Simulation summary

formula	space group	case	measured	theory	result
LiAuS$_{2}$	P4$_{2}$/mmc, #131	-	-	r2SCAN+rVV10	net magnetic moment μ 0.00 Bohr magnetons per atom
RhTa$_{2}$Se$_{5}$	Cmcm, #63	-	-	DFT (PBE)	net magnetic moment μ 0.00 Bohr magnetons per atom
AgHg$_{2}$AsI$_{2}$	I$\bar{4}$2d, #122	-	-	r2SCAN+D4	m$_{e}$* 0.11 mₑ
TlAgSe	F$\bar{4}$3m, #216	-	-	r2SCAN+rVV10	net magnetic moment μ 0.00 Bohr magnetons per atom
MoSe2O7	P1	-	-	r2SCAN, of the electrons alone, at long wavelengths	refractive index anisotropy (Δn) 0.315; refractive index n 2.052
Na$_{2}$SnAs$_{2}$	Pna2$_{1}$, #33	-	-	r2SCAN+rVV10	E$_{f}$ -0.41 eV per atom
LiAcAsH	P$\bar{6}$m2, #187	-	-	HSE06 hybrid DFT	computed minimum direct band gap 2.02 eV; D$_{calc}$ 7.04 g/cm^3
Mg$_{6}$Al$_{2}$Si	P$\bar{6}$2m, #189	-	-	r2SCAN meta-GGA	atomic volume 20.0 A^3/atom
Cu2IBr	I-42d	-	-	r2SCAN+rVV10	dn_avg/dP 10.08 10⁻³ per GPa; maximum stress-optic coefficient 59.2 per TPa; maximum acousto-optical figure of merit n⁶p²/(ρv³) for longitudinal sound waves 17.65 10⁻¹⁵ s³/kg; maximum Brillouin figure of merit n⁷p²/(ρv) 513.7 10⁻⁹ m² s/kg
ordered Mg$_{0.25}$Cd$_{0.75}$O	Pmn2$_{1}$, #31	-	-	r2SCAN meta-GGA	m$_{e}$* 0.21 mₑ
YSc2Se3Cl3	Pmmn	-	-	r2SCAN+rVV10	E$_{f}$ -2.26 eV per atom
LiGa$_{2}$Al	P4/mmm, #123	-	-	DFT (PBEsol)	logarithmically averaged phonon energy ħω_log 16.3 meV; London magnetic penetration depth of the defect-free crystal 25 nm; superconducting coherence length in the clean limit 728 nm; Fermi-surface variation of the superconducting energy gap Δ 24 %; product λ⟨ω²⟩ of EPC constant and mean square phonon frequency 230 meV²; thermodynamic critical magnetic field at 0 K 14 mT
NbNiTl	F$\bar{4}$3m, #216	-	-	r2SCAN+rVV10	net magnetic moment μ 0.00 Bohr magnetons per atom
Ir$_{3}$Te$_{5}$Se	P31m, #157	-	-	r2SCAN meta-GGA	r2SCAN logarithmically averaged phonon energy ħω_log 9.2 meV; λ$_{L}$ (clean limit, r2SCAN) 66 nm; r2SCAN superconducting coherence length in the clean limit 48 nm; r2SCAN superconducting gap anisotropy on the Fermi surface 27 %; λ⟨ω²⟩ (r2SCAN) 155 meV²
RhBO$_{3}$	R$\bar{3}$c, #167	temperature: 300	-	r2SCAN meta-GGA	phonon thermal conductivity κ$_{ph}$ in the direction where it is highest, from the Boltzmann equation with r2SCAN at 300 K 64.87 W/m·K; lattice contribution to the thermal conductivity at 300 K (directional average, single isotope per element, r2SCAN + BTE) 63.23 W/m·K; four-phonon scattering fraction for heat-carrying modes at 300 K from the Boltzmann transport equation with r2SCAN 3 %; phonon MFP at 50% of cumulative κ$_{L}$ at 300 K from the Boltzmann transport equation with r2SCAN 153.1 nm; κ$_{L}$ along a at 300 K (BTE, r2SCAN) 64.87 W/m·K; phonon thermal conductivity along b at 300 K from r²SCAN Boltzmann transport calculations 64.87 W/m·K
Sr$_{2}$PH	R$\bar{3}$m, #166	-	-	r2SCAN+rVV10	E$_{f}$ -0.97 eV per atom
LaTcSi$_{2}$	Cmcm, #63	-	-	a learned potential, at 300 K with vibrations, on a structure that the potential relaxed and DFT didn't	MLIP atomic volume at 300 K with phonon contributions 19.36 A^3/atom
KI$_{3}$O$_{8}$	P$\bar{4}$2$_{1}$m, #113	-	-	DD-r2SCANH with spin-orbit coupling	DD-r²SCANH direct–fundamental gap difference E$_{g}$,dir − E$_{g}$ 0.20 eV
TaO(AsO$_{4}$)	P4/n, #85	-	-	evGW0	computed E$_{g}$ 6.42 eV
SrTaN$_{2}$	R$\bar{3}$m, #166	-	-	r2SCAN meta-GGA	D$_{calc}$ 9.35 g/cm^3; signed distance to the hull of all other phases (positive above) 144 meV/atom; cohesion energy 6.05 eV per atom; N(E$_{F}$) 0.34 per eV per atom
CsY(CO$_{3}$)$_{2}$	R$\bar{3}$m, #166	-	-	r2SCAN meta-GGA	high-frequency dielectric constant ε$_{∞}$ (r2SCAN) 2.56
Li2PdAu	I-4m2	-	-	r2SCAN meta-GGA	computed E$_{g}$ 0.00 eV
α-NaFeO$_{2}$	R$\bar{3}$m, #166	-	NaFeO2 (Pna21): volume 13.60 Å³/atom (diffraction)	r2SCAN meta-GGA	atomic volume 10.5 A^3/atom
Li5Ir2PdPt2	Amm2	-	-	r2SCAN+rVV10, from the Fermi surface	mean plasma energy ħω_p 5.07 eV